[MACE-MPA-0 (machine-learned potential)] Pb2MnS3 [C2/m], +1.6% biaxial strain in the (100) plane: energy relative to the unstrained cell = 2.460 meV/atom, mean in-plane stress, positive in tension = 1.063 GPa
[HSE06@PBE] NaInS2 [R-3m], +3% biaxial strain in the (0001) plane, other dimensions held: calculated smallest direct gap = 2.832 eV
[PBE] wurtzite AlN, +2% uniaxial strain along [11-20], other dimensions held: mean distance to the nearest neighbour = 1.911 Å, shortest distance from Al to its first shell of neighbours = 1.911 Å, longest distance from Al to its first shell of neighbours = 1.922 Å
[PET-MAD-S 1.6 (machine-learned potential)] PbFCl [P63/mmc], -1% uniaxial strain along [0001]: volume = 21.1 Å³/atom; vs measured: unstrained PbFCl (P4/nmm): volume 20.31 Å³/atom (diffraction)
[LDA] Zn2AsBr [No. 156], +3% biaxial strain in the (11-20) plane: volume = 24.6 Å³/atom
[LDA] ZrSnS3Te [No. 156], -1% biaxial strain in the (0001) plane: density of states within about 0.4 eV of the Fermi level = 0.258 states/eV per atom, energy relative to the unstrained cell = 1.664 meV/atom, mean in-plane stress, positive in tension = -1.090 GPa
[MACE-MPA-0 (machine-learned potential)] YAlO3 [No. 74]: bulk modulus = 179 GPa; vs measured: YAlO3 (Pnma): bulk modulus 192 GPa
[RPBE] HfTiVN3 [No. 156]: volume = 10.3 Å³/atom
[r²SCAN] alpha-CaH2: calculated band gap = 3.51 eV
[PBE] AuCoAs [P-62m], at 5 GPa: net magnetic moment = 0.30 μB/atom
[PET-OMat-S (machine-learned potential)] GeSi2 [No. 8], +1.6% uniaxial strain along [010], other dimensions held: energy relative to the unstrained cell = 2.376 meV/atom, uniaxial stress, positive in tension = 2.025 GPa
[HSE06] MoTiV2O8 [No. 8]: largest spin moment on one atom = 1.032 μB
[LDA] orthorhombic ZnSiN2: hole mass (harmonic mean over directions) = 1.165 m_e
[PBEsol] MgCdS2 [P3m1]: density = 3.523 g/cm³, mean distance to the nearest neighbour = 2.472 Å, lattice constant a = 4.078 Å, lattice constant c = 19.72 Å, mean distance from the S site to its 4 nearest neighbours = 2.487 Å
[PBE] NbW4 [Fmmm]: density of states within about 0.2 eV of the Fermi level = 0.406 states/eV per atom
[r2SCAN+D3(BJ)-ATM+SOC] MoOS [No. 129]: density of states within about 0.2 eV of the Fermi level = 0.520 states/eV per atom
[PBEsol] HfZr4V2N7 [Cm], +1% biaxial strain in the (001) plane: lattice constant a = 10.47 Å, lattice constant b = 3.160 Å, lattice constant c = 9.365 Å, density = 8.014 g/cm³, mean distance to the nearest neighbour = 2.150 Å, shortest distance from Hf to its first shell of neighbours = 2.161 Å
[rVV10] GeTe [No. 62]: energy relative to the rocksalt structure = -5.41 meV/atom
[PBE] SnMoSSe3 [No. 156] (remark: doubtful: it includes the strain energy of another functional's geometry): formation energy = -0.24 eV/atom
[MACE-MPA-0 (machine-learned potential)] PdPt [No. 44]: volume = 15.5 Å³/atom
[PBE] Zr3SiO8 [No. 10] (remark: doubtful: it includes the strain energy of another functional's geometry): formation energy = -3.06 eV/atom
[PBEsol] 2H-AlP, +1% biaxial strain in the (0001) plane: lattice constant a = 3.898 Å, lattice constant c = 6.304 Å, density = 2.321 g/cm³, mean distance to the nearest neighbour = 2.378 Å, shortest distance from P to its first shell of neighbours = 2.378 Å, longest distance from P to its first shell of neighbours = 2.380 Å; vs measured: unstrained AlP (cubic, F-43m): density 2.4 g/cm³ (300 K)
[LDA] CaCoNiAs2 [No. 119]: density of states within about 0.2 eV of the Fermi level = 0.880 states/eV per atom, spin polarisation near the Fermi level = -21.54 %, largest spin moment on one atom = 0.368 μB
[LDA] CuMnS2 [No. 166] (remark: not the ground state; doubtful: it includes the strain energy of another functional's geometry): formation energy = -0.33 eV/atom
[PBE] ordered NaAlSi0.5Sn0.5 [No. 99]: formation energy = -0.10 eV/atom
[PBE+D3(BJ)] SnPtTe4 [P2/m]: lattice constant a = 5.374 Å, lattice constant b = 4.139 Å, lattice constant c = 7.269 Å, density = 8.465 g/cm³, mean distance to the nearest neighbour = 2.774 Å, β of the conventional cell = 90.78 °
[PET-OMat-S+D3(BJ) (machine-learned potential)] ordered In0.5Ga0.5S [No. 160]: volume = 23.7 Å³/atom
[PBE+rVV10L] SrRuO3 [No. 74]: net magnetic moment = 0.38 μB/atom; vs measured: SrRuO3 (GdFeO3-type orthorhombic perovskite, Pnma): saturation moment per atom 0.32 μB (approximate)
[SevenNet-0+D3(BJ) (machine-learned potential)] YScGaN3 [No. 156]: formation energy = -1.33 eV/atom
[PBE] FeCo2Pt [No. 8], +1.5% uniaxial strain along [001]: density of states within about 0.4 eV of the Fermi level = 1.104 states/eV per atom, spin polarisation near the Fermi level = -58.26 %, largest spin moment on one atom = 2.824 μB, energy relative to the unstrained cell = 2.462 meV/atom, uniaxial stress, positive in tension = 4.343 GPa
[LDA] NiMoP2 [No. 194], +2.4% uniaxial strain along [0001]: density of states within about 0.2 eV of the Fermi level = 0.287 states/eV per atom, energy relative to the unstrained cell = 6.151 meV/atom, uniaxial stress, positive in tension = 6.205 GPa
[LDA] YAg3C [No. 221], on the lattice of ScAg3C: mean distance to the nearest neighbour = 2.305 Å, mean distance from the Y site to its 12 nearest neighbours = 3.010 Å